formula; space group; case; method; remark; result; experiment
ordered Sn₀.₇₅Ge₀.₂₅Se; Pm, no. 6; uniaxial [010] strain of -2.25%; r2SCAN+rVV10; -; "largest Se–ligand distance in the first coordination shell 2.800 Å; average transverse strain 1.035 %"; -
LiMgPtAs; F-43m, no. 216; -; RPA@r2SCAN; doubtful: it includes the strain energy of another functional's geometry; E_form -0.6 eV per atom; -
ordered HgS₀.₈Te₀.₂; P3m1, no. 156; -; MACE-MPA-0 (machine-learned potential); -; min. optical phonon freq. at Γ (imag. as negative) 10.94 cm-1; -
Ga2S3; I41md; -; GGA-PBEsol; -; calculated energy gap 2.5 eV; Ga2S3 (Cc): band gap 2.8 eV
Rb₂MgZnSTe₂; Cm, no. 8; at the lattice parameters of K₂MgZnSTe₂; LDA; -; calculated energy gap 2.0 eV; -
ordered Mg₀.₅Zn₀.₅O; R3m, no. 160; under an applied pressure of 4 GPa; r2SCAN+D4; -; "min. optical phonon freq. at Γ (imag. as negative) 115.7 cm-1; orientationally averaged electronic relative permittivity ε_r,∞ 3.443; direction-averaged n(0) 1.855; n_e − n_o -0.029"; -
BaAgC₂; P4/mmm, no. 123; -; LAK; doubtful; Fermi velocity averaged over the Fermi surface 2.225 10⁵ m/s; -
EuC₂; I4/mmm, no. 139; +3% biaxial strain in (001), no Poisson relaxation; GGA-PBEsol; -; "largest local spin magnetic moment μ_spin 6.531 μ_B; total energy per atom referenced to zero strain 13.28 meV/atom; average of the two in-plane principal stresses (tension taken as positive) 4.222 GPa"; -
Tl₂Au₂Se₃S; Amm2, no. 38; uniaxial [010] strain of +1.2%; r²SCAN; without LO-TO splitting; highest optical phonon frequency at Γ 306 cm-1; -
NbRuRhAl; P4mm, no. 99; -; PET-MAD-S 1.6 (machine-learned potential); -; bulk modulus B_0 195 GPa; -
Ba; Im-3m, no. 229; -3% (001) biaxial strain; HSE06; -; calculated energy gap 0.0 eV; unstrained Ba (Im-3m): band gap 0 eV (a metal, no gap)
GaAl₆As₇; I-4m2, no. 119; -; r2SCAN+rVV10; -; cell volume per atom 23 Å³/atom; -
CsKTe; F-43m, no. 216; -; HSE06; -; "crystal density 3.096 g/cm³; average nearest-neighbor distance 3.737 Å; lattice parameter a 8.631 Å; average nearest-neighbor distance at the 8-coordinate Te site 3.737 Å"; -
Fe₂Ga; I4/mcm, no. 140; -; GGA-PBEsol; -; "electronic DOS in a window of about ±0.2 eV centered on the Fermi energy 0.700 states/eV per atom; spin polarisation near the Fermi level -45.21 %; largest local spin magnetic moment μ_spin 2.361 μ_B"; -
TlScF₆; R-3, no. 148; uniaxial strain ∥ [0001]: +3.6%, transverse dimensions constant; WC; -; calculated energy gap 4.2 eV; -
Ta₃VN₂; P3m1, no. 156; -; r²SCAN; -; "electronic DOS in a window of about ±0.2 eV centered on the Fermi energy 0.493 states/eV per atom; direction-averaged Drude plasma frequency 5.235 eV; intraband plasma frequency ω_p (E ∥ ab) 4.913 eV; c-axis Drude plasma frequency 5.826 eV; (ρλ)_avg over directions 10.69 10⁻¹⁶ Ω m²; ρλ perpendicular to the c-axis 11.49 10⁻¹⁶ Ω m²"; -
SrMgMnPt₂; I-4m2, no. 119; -; GGA-PBEsol; not the ground state; calculated energy gap 0.0 eV; -
Cs₂Li₃AgCl₄I₂; P1, no. 1; -; GGA-PBEsol; -; E_form -1.6 eV per atom; -
IrAsTe; Pmn21; +2% biaxial strain in the (100) plane; r²SCAN; -; "largest As–ligand distance in the first coordination shell 2.710 Å; ε_zz (z normal to the (100) plane) -1.325 %"; -
chalcopyrite MgSiP₂; -; shear strain of +2.25% between the [100] and [001] directions; GGA-PBEsol; -; min. optical phonon freq. at Γ (imag. as negative) 114.7 cm-1; -
ordered GaP₀.₇₅As₀.₂₅; P3m1, no. 156; -0.5% (11-20) biaxial strain; r²SCAN; -; "total energy per atom referenced to zero strain 0.614 meV/atom; average of the two in-plane principal stresses (tension taken as positive) -0.950 GPa"; -
Zn₃Al₂; I4/mmm, no. 139; -; PET-OMAD-S (machine-learned potential); -; "elastic modulus C44 11.45 GPa; Poisson's ratio (Voigt–Reuss–Hill average) 0.384; longitudinal sound speed in the polycrystalline material 4.479 km s⁻¹; transverse elastic wave velocity in the polycrystal 1.944 km s⁻¹; Θ_D (elastic) 264.9 K"; -
NbMoAg₂Al₄; P-4m2, no. 115; -; HSE06; -; electronic DOS in a window of about ±0.2 eV centered on the Fermi energy 0.391 states/eV per atom; -
YCoSi; P4/nmm; -; HISS; doubtful: it relaxed to a cell whose proportions differ from the given one's by over 8%; "electronic DOS in a window of about ±0.2 eV centered on the Fermi energy 0.239 states/eV per atom; spin polarisation near the Fermi level -5.20 %; largest local spin magnetic moment μ_spin 1.858 μ_B"; -
CdZn₄Te₄S; I-4, no. 82; -; LDA; -; E_form -0.5 eV per atom; -
Sc2Ru3Ni; R-3m; -; HSE06; -; electronic DOS in a window of about ±0.2 eV centered on the Fermi energy 0.384 states/eV per atom; -
Rb₅AuO₂Te; P4/mmm, no. 123; -; PET-OMAD-S (machine-learned potential); -; "min. optical phonon freq. at Γ (imag. as negative) 42.69 cm-1; lattice thermal conductivity at 300 K, averaged over x, y and z 0.754 W m⁻¹ K⁻¹; basal-plane (⊥ c) lattice thermal conductivity at T = 300 K 0.731 W m⁻¹ K⁻¹; c-axis κ_lat at 300 K 0.801 W m⁻¹ K⁻¹; mean phonon thermal conductivity κ_ph at 300 K, excluding phonon-isotope scattering 0.756 W m⁻¹ K⁻¹"; -
HgGa₄Sb₄Te; R3m, no. 160; uniaxial [11-20] strain of -1%; PET-OMat-S (machine-learned potential); -; min. optical phonon freq. at Γ (imag. as negative) 19.20 cm-1; -
Ag₃SbSe₃; R3c, no. 161; -; HISS+SOC; -; calculated minimum direct energy gap 2.264 eV; -
Ba₂PbV₆O₁₈; C222, no. 21; -; r²SCAN; -; conduction-band effective mass 2.97 m₀; -
SrLaRu; Cmcm, no. 63; -; GGA-PBEsol; -; min. optical phonon freq. at Γ (imag. as negative) 39.99 cm-1; -
NaCu₂PSeS₃; Cm, no. 8; -; GGA-PBEsol; -; "orientationally averaged electronic relative permittivity ε_r,∞ 8.032; direction-averaged n(0) 2.834"; -